DFT results

Formula & Symmetry & Case & Functional & Remark & Formation energy [eV/atom] & experiment \\
\hline
ZrTiO4 & Pmn21 & - & optB88-vdW & doubtful: it includes the strain energy of another functional's geometry & -3.39 & ZrTiO4 (Pbcn): formation enthalpy = -2024.1 kJ/mol, or -3.4964 eV/atom (298 K) \\
Si3CGe2 & P3m1 & - & LDA & doubtful: it includes the strain energy of another functional's geometry & 0.32 & - \\
Bi4S3Se3 & - & sheet & r2SCAN+rVV10 & doubtful: it includes the strain energy of another functional's geometry & -0.38 & - \\
monoclinic In$_3$Al$_3$P$_4$As$_2$ & Cm & - & PBEsol & - & -0.35 & - \\
tetragonal NiCoMn$_2$ & P4/mmm & - & PET-OMat-S (machine-learned potential) & - & -0.07 & - \\
monoclinic ordered Sb$_2$Se$_{1.5}$Te$_{1.5}$ & C2/m & - & SevenNet-l3i5 (machine-learned potential) & doubtful: it includes the strain energy of another functional's geometry & -0.19 & - \\
Sn$_3$GeS$_2$Se$_6$ & - & 2D form & PBE & doubtful: it includes the strain energy of another functional's geometry & -0.28 & - \\
orthorhombic Ta$_3$Ge$_2$Si$_4$ & C222 & - & PBE & - & -0.38 & - \\
rhombohedral ordered K$_{0.8}$Na$_{0.2}$Cl & R$\bar{3}$m & - & PET-OMAD-S (machine-learned potential) & - & -1.95 & - \\
trigonal ordered K$_{0.75}$Na$_{0.25}$Au$_2$ & P3m1 & - & PET-MAD-S 1.6 (machine-learned potential) & - & -0.33 & - \\
hexagonal Rh$_3$Fe$_3$SiGe$_2$ & P$\bar{6}$ & - & rev-vdW-DF2 & doubtful: it includes the strain energy of another functional's geometry & -0.25 & - \\
rhombohedral perovskite NbKO$_3$ & - & - & PBE & - & -2.53 & NbKO3 (orthorhombic perovskite, Amm2): formation enthalpy = -1336 kJ/mol (powder, 298 K, oxide melt solution calorimetry with thermochemical cycle) \\
GaIn$_5$Se$_6$ & - & 2D form & r2SCAN & - & -0.66 & - \\
trigonal Ge$_2$PbC$_3$ & P3m1 & - & PET-MAD-S 1.6 (machine-learned potential) & doubtful: it includes the strain energy of another functional's geometry & 0.97 & - \\
monoclinic SnZrHf$_2$O$_8$ & Cm & - & SevenNet-l3i5 (machine-learned potential) & - & -2.99 & - \\
SiC & Iba2 & - & LDA & - & 0.43 & SiC (β, cubic, F-43m): formation enthalpy = -65.3 kJ/mol, or -0.338 eV/atom (298 K) \\
orthorhombic Cu$_2$Ni & Immm & - & r2SCAN & - & 0.04 & - \\
monoclinic ZrTiHfSe$_4$Te$_2$ & Cm & - & r2SCAN & doubtful: it includes the strain energy of another functional's geometry & -1.29 & - \\
cubic In$_3$SrLiP$_4$ & P$\bar{4}$3m & - & PBE & doubtful: it includes the strain energy of another functional's geometry & -0.44 & - \\
monoclinic InAl$_7$Sb$_7$As & Cm & - & PBEsol & - & -0.13 & - \\
Bi2SSb2SeTe4 & - & 2D sheet & SevenNet-l3i5 (machine-learned potential) & - & -0.24 & - \\
hexagonal Sn$_3$Ge$_3$P$_5$N$_3$ & P$\bar{6}$ & - & PBE & doubtful: it includes the strain energy of another functional's geometry & 0.41 & - \\
CrSi2-type NbGe$_2$ & - & - & PBEsol & - & -0.46 & formation enthalpy = -20.8 kcal/mol (298 K) \\
tetragonal Li$_8$PNH$_2$ & I$\bar{4}$ & - & r2SCAN & doubtful: it includes the strain energy of another functional's geometry & -0.48 & - \\